[LDA] IPZr, 2D form: directionally averaged hole effective mass (harmonic mean) = 0.310 m_0
[r²SCAN] Ba2ZrTiO6 (space group P4/mmm) (remark: doubtful): directionally averaged hole effective mass (harmonic mean) = 1.202 m_0
[GFN1-xTB (tight binding)] monoclinic GeN4Si2 (space group P21/m), sheared by +2.4% between the [100] and [010] axes: directionally averaged hole effective mass (harmonic mean) = 2.077 m_0, energy difference ΔE with respect to the unstrained lattice = 1.243 meV per atom, shear stress = 1.401 GPa
[PBEsol] trigonal ordered MgS0.5Se0.5 (space group P3m1): directionally averaged hole effective mass (harmonic mean) = 0.763 m_0
[r²SCAN] α-tungsten trioxide (space group P4/nmm), (100)-plane biaxial strain: -1.5%, cell clamped out of plane (remark: doubtful): directionally averaged hole effective mass (harmonic mean) = 1.595 m_0
[GLLB-SC] orthorhombic Al3As4B (space group Amm2), +3% (100) biaxial strain: directionally averaged hole effective mass (harmonic mean) = 0.186 m_0
[r2SCAN+D3(BJ)] trigonal S2Se4Zr3 (space group P-3m1): directionally averaged hole effective mass (harmonic mean) = 0.291 m_0
[PBEsol] rhombohedral GeMgO6Ti2 (space group R3), -3% (11-20) biaxial strain: directionally averaged hole effective mass (harmonic mean) = 6.512 m_0, energy difference ΔE with respect to the unstrained lattice = 14.80 meV per atom, average in-plane stress (σ_xx + σ_yy)/2 (tensile > 0) = -7.353 GPa
[WC] HfSiC2 (space group P3m1): directionally averaged hole effective mass (harmonic mean) = 0.732 m_0
[GLLB-SC] Mg3ZnF8 (space group Pmmm) (remark: doubtful): directionally averaged hole effective mass (harmonic mean) = 2.292 m_0
[r²SCAN] orthorhombic ordered Mg0.4Cd0.2Zn0.4S (space group Imm2): directionally averaged hole effective mass (harmonic mean) = 0.675 m_0
[LDA] triclinic Bi2Ca2H4MgO10 (space group P-1) (remark: doubtful): directionally averaged hole effective mass (harmonic mean) = 3.590 m_0
[PBEsol] monoclinic ordered Hf0.5Zr0.5O2 (space group P21/m) (remark: doubtful): directionally averaged hole effective mass (harmonic mean) = 1.413 m_0
[PBEsol] Cs2TiCl6 (space group Fm-3m) (remark: doubtful): directionally averaged hole effective mass (harmonic mean) = 1.889 m_0
[r²SCAN] Hf2ZrS2Se4, sheet, +1.5% uniaxial strain in its plane, at right angles to a shortest lattice vector: directionally averaged hole effective mass (harmonic mean) = 0.227 m_0, energy difference ΔE with respect to the unstrained lattice = 2.058 meV per atom, uniaxial stress (tension positive) = 1.071 N/m
[PBEsol] trigonal Bi2CaMg2 (space group P-3m1), -0.5% (0001) biaxial strain: directionally averaged hole effective mass (harmonic mean) = 0.101 m_0, energy difference ΔE with respect to the unstrained lattice = 0.441 meV per atom, average in-plane stress (σ_xx + σ_yy)/2 (tensile > 0) = -0.430 GPa; vs lab value: unstrained Bi2CaMg2 (P-3m1): hole mass = 0.46 m_e (single crystal, density-of-states mass from room-temperature Seebeck and Hall data)